Computed values

crystal, symmetry, case, method, result, observed
TiTaAuN, R-3m, (0001) slab, DFT (r2SCAN), specific surface energy 1.09 J/m², -
NiMnO3, C2/m, -, r2SCAN+U, magnetic moment 0.60 μ_B/atom, "NiMnO3 (R-3): saturation moment per atom 0.088 μB (298 K, room temperature, not ground state)"
Hg2Zn2Se3S, C2, (110) slab, r2SCAN+rVV10, specific surface energy 0.44 J/m², -
Zr2W3Re, P6_3/mmc, (10-12) slab, DFT (r2SCAN), specific surface energy 3.13 J/m², -
K2Cd3Te4, C2/c, (100) surface, r2SCAN+rVV10, E_vac − E_VBM 3.35 eV, -
alpha-V2O5, Pmmn, -, hybrid DFT (HSE06), calculated Eg^dir 3.74 eV, "smallest direct gap 2.3 eV (powder, diffuse reflectance)"
SrMg5Zn12N12, P-31m, -, HSEsol, calculated band gap Eg 1.46 eV, -
Hf2Ti7VN10, Pm, -, DFT (r2SCAN), volume per atom 10.0 Å³/atom, -
Mn2TiO5, P-1, -, hybrid DFT (HSE06), volume per atom 10.7 Å³/atom, -
Zr4V4Ge3Si, P4mm, -, DFT (r2SCAN), shear modulus μ 85 GPa; Young's modulus 210 GPa, -
Ti3AlN, Pm-3m, -, DFT (r2SCAN), enthalpy of formation -1.03 eV atom⁻¹, -
CuInZr2S6, P-1, (001) slab, DFT (r2SCAN), E_vac − E_VBM 6.11 eV, -